Task: estimate the DFT (r2SCAN) result for AgTaS3 in Cmcm.
Answer: volume 18.6 Å³/atom
As measured, it has a volume of 18.39 Å³/atom (diffraction).